First-principles data

[PBE] Si3CGe2 [P3m1, no. 156], neutral C vacancy defect (Vac_C) (4-fold site), periodic cell with 36 atoms: average nearest-neighbor outward relaxation at the defect site = -0.202 Å, max. displacement of host atoms = 1.655 Å
[PW91] MoNi3(1 0 0) surface [Pmmn, no. 59], film thickness 6.2 Å (remark: doubtful: it includes the strain energy of another functional's geometry): E_surf = 2.18 J m-2
[PBEsol] fluorite-type strontium fluoride, S replacing F (S_F), 1 of 16 replaced: net spin magnetisation per cell = 1 μB, largest single-site spin moment (m_max) = 0.607 μB
[GFN1-xTB (tight binding)] hexagonal-diamond germanium, (0001) biaxial strain, ε∥ = -2%: computed energy gap between occupied and unoccupied states = 0.000 eV
[PBE+D3(BJ)] 1T-vanadium disulfide: D(E) averaged from about 0.4 eV below to about 0.4 eV above EF = 0.603 states/eV per atom
[HSE06@PBE] Na2ClBr(11-20) surface [R-3m, no. 166], film thickness 11.9 Å: computed band gap Eg = 5.26 eV
[PBEsol] Ba2Mg [I4/mcm, no. 140], neutral Ba vacancy defect (Vac_Ba), periodic cell with 24 atoms: D(E) averaged from about 0.4 eV below to about 0.4 eV above EF = 1.445 states/eV per atom
[PBE+D3(BJ)] Bi2SeS2 [Pm]: cell volume per atom = 26.4 Å3/atom
[HSE06@PBE] In6Se3Te2S, freestanding sheet (remark: doubtful): IP = 6.12 eV
[PBEsol] Hf2N2O [I4/mmm], (101) surface, 3.7 Å film: IP = 5.26 eV
[PBEsol] CoNiGeSi(1 0 0) surface [P21, no. 4], film thickness 13.5 Å: D(E) averaged from about 0.2 eV below to about 0.2 eV above EF = 0.531 states/eV per atom
[r2SCAN] orthorhombic barium metaplumbate: cell volume per atom = 15.9 Å3/atom; vs experiment: volume = 15.44 Å³/atom (diffraction)
[PBEsol] InGaN2(11-20) surface [P3m1, no. 156], film thickness 5.0 Å: IP = 5.34 eV
[r2SCAN] LiSc(1 0 0) surface [P4/nmm, no. 129], film thickness 4.8 Å: D(E) averaged from about 0.2 eV below to about 0.2 eV above EF = 1.027 states/eV per atom
[HSE06@PBE] Al6P2As3Sb [Cm]: computed band gap Eg = 2.09 eV
[PBE+D3(BJ)] Ga4Se3S [P3m1], Zn substituting for Ga (site 4 of 4), under +2% of biaxial strain in the (0001) plane, 1 in 16: a = 3.813 Å, unit-cell edge length c = 15.26 Å, ⟨dNN⟩ (dopant site, 4-fold coordination) = 2.443 Å, relative variation of the volume per atom = -1.852 %
[PW91] PtPd2(0 0 1) surface [I4/mmm, no. 139], film thickness 17.8 Å: D(E) averaged from about 0.2 eV below to about 0.2 eV above EF = 2.070 states/eV per atom
[vdW-DF] CdHgTe2 [P3m1, no. 156]: computed energy gap between occupied and unoccupied states = 0.116 eV
[PBEsol] RuFe2Ni [P4/mmm, no. 123]: D(E) averaged from about 0.2 eV below to about 0.2 eV above EF = 1.204 states/eV per atom, spin polarization around the Fermi energy = -12.31 %, largest single-site spin moment (m_max) = 2.240 μB
[PBEsol] Al2NP [P3m1, no. 156] (remark: doubtful: it includes the strain energy of another functional's geometry): formation energy = -0.71 eV atom⁻¹
[B3LYP] KNaLi6Pb2O8 [P1, no. 1] (remark: doubtful): computed largest energy gap near the Fermi level = 3.187 eV
[PBE] Ge3N4 [I-43d]: orientationally averaged electronic relative permittivity εr,∞ = 5.880, polarization-averaged long-wavelength refractive index = 2.425, extraordinary minus ordinary refractive index = 0.000; vs experiment: Ge3N4 (Fd-3m): refractive index = 2.4 (Brillouin scattering combined with laser ultrasonics)
[WC] germanium telluride (GeTe) [P4/nmm, no. 129]: computed band gap Eg = 0.20 eV; vs experiment: GeTe (amorphous): optical gap = 0.7 eV (298 K, Tauc gap)
[rVV10] Hf3S5Se [Cm, no. 8], freestanding sheet, 1 layer thick: conduction band minimum below the vacuum level = 5.18 eV
[LDA] Bi2Te3 [R-3m], sheet, 1 layer: conduction band minimum below the vacuum level = 4.64 eV; vs experiment: Bi2Te3 (R-3m): electron affinity = 5.2 eV
[r2SCAN] CsCl-type cobalt aluminide: D(E) averaged from about 0.2 eV below to about 0.2 eV above EF = 0.329 states/eV per atom, Fermi-surface average of vF = 3.418 10⁵ m/s
[PBEsol] RuAuGe2 [Pmn21, no. 31]: D(E) averaged from about 0.2 eV below to about 0.2 eV above EF = 0.328 states/eV per atom
[r2SCAN+D3(BJ)] Ba8Bi2AsP [Amm2, no. 38]: D(E) averaged from about 0.4 eV below to about 0.4 eV above EF = 0.534 states/eV per atom
[PET-MAD-S 1.6 (machine-learned potential)] Al12As9Sb2P [Pm, no. 6]: G_Hill = 38.20 GPa, polycrystalline Young's modulus (Hill) = 95.76 GPa, frequency of the highest optical mode at Γ in the computed cell = 398.7 cm-1, enthalpy of mixing ΔH_mix from the Pmm2 end members Al4As3Sb and Al4As3P = 5.842 meV atom⁻¹
[MACE-MPA-0 (machine-learned potential)] MgSiO3 [C2/m]: compression modulus = 170 GPa; vs experiment: MgSiO3 (perovskite, Pnma): bulk modulus = 254 GPa (K' fixed at 4, high-pressure X-ray diffraction)
[AM05] Ni3Al4(0 0 1) surface [C2/m, no. 12], film thickness 13.6 Å (remark: doubtful: it includes the strain energy of another functional's geometry): E_surf = 1.75 J m-2
[PET-MAD-S 1.6 (machine-learned potential)] TaNbP2 [Imm2]: cell volume per atom = 15.8 Å3/atom